Task: estimate the PBE0 result for zinc-blende SiGe.
Answer: calculated electronic band gap 1.8 eV
Experiment gives Si0.5Ge0.5 (alloy, amorphous) an optical gap of 1.45 eV (film, hydrogenated a-Si,Ge:H, about 50 at.% Ge, glow discharge, Tauc plot).

Q: What does GW (G₀W₀@PBE) give for Mg2OsH6 (space group Fm-3m) (+1.5% biaxial strain in the (111) plane)?
A: The calculated electronic band gap is 4.6 eV.

Task: estimate the GFN1-xTB (tight binding) result for GeSi2 (space group P-3m1) (-2.4% biaxial strain in the (0001) plane).
Answer: calculated electronic band gap 0.2 eV

Q: What does HSEsol give for Si3P4 (space group #227)?
A: The calculated electronic band gap is 0.0 eV.

Task: estimate the PBE0@PBE result for NaLiC2 (space group #15).
Answer: calculated electronic band gap 5.5 eV

Task: estimate the HSE06+D3(BJ) result for beta-gallium telluride.
Answer: calculated electronic band gap 0.7 eV
Measurements on GaTe (P63/mmc) find a smallest direct gap of 1.45 eV (film, optical transmission).

Task: estimate the rev-vdW-DF2 result for MgGeO2 (space group #129) (on the lattice of MgSnO2).
Answer: calculated electronic band gap 1.0 eV

Task: estimate the HSEsol result for cubic perovskite silver tantalate (+4.5% biaxial strain in the (001) plane).
Answer: calculated electronic band gap 3.0 eV

Q: What does DFT-PBEsol give for Ge3Si (space group #156) (-1.5% biaxial strain in the (0001) plane) (remark: doubtful: the gap is so narrow that the bands may be crossed or inverted)?
A: The calculated electronic band gap is 0.1 eV.

Task: estimate the PBE+U result for sodium indate (space group #166).
Answer: calculated electronic band gap 2.1 eV
Experiment gives NaInO2 (R-3m) a band gap of 3.85 eV (powder, diffuse reflectance).

Q: What does DFT (LDA) give for Mg4PdZn (space group #12) (+0.5% uniaxial strain along [010])?
A: The calculated electronic band gap is 0.0 eV.

Q: What does DFT-PBE give for Cd2TeSe (space group #8) (-3% uniaxial strain along [010])?
A: The calculated electronic band gap is 0.3 eV.

Task: estimate the PBE0@PBE result for CdHgZn2S4 (space group #8) (at 6 GPa).
Answer: calculated electronic band gap 2.7 eV

Task: estimate the DFT-PBE result for WMo2 (space group #69) (+1.5% uniaxial strain along [001]).
Answer: calculated electronic band gap 0.0 eV

Q: What does WC give for Ge2Sc2Te5 (space group #8)?
A: The calculated electronic band gap is 0.7 eV.

Q: What does PBE+D3 give for Au5Bi (space group #155) (-0.8% uniaxial strain along [1-100])?
A: The calculated electronic band gap is 0.0 eV.